Computed values

monoclinic PdNi<sub>3</sub>Fe<sub>4</sub>B<sub>8</sub> (Cm) / r2SCAN meta-GGA / volume: 8.0 Å^3/atom
InGaS3 (R3c), (11-20) surface, 12.7 Å film / HSE06@PBE / computed min. direct gap: 2.438 eV [experiment: bulk InGaS3 (P61): band gap 2.73 eV (imaging spectroscopic ellipsometry)]
NiAs-type SnPt (P6<sub>3</sub>/mmc) / PET-OMat-S (machine-learned potential) / volume: 20.8 Å^3/atom [experiment: volume 19.81 Å³/atom (diffraction)]
rhombohedral Al<sub>4</sub>AgCo (R-3m) / r2SCAN meta-GGA / density of states within about 0.2 eV of the Fermi energy: 0.490 states/eV per atom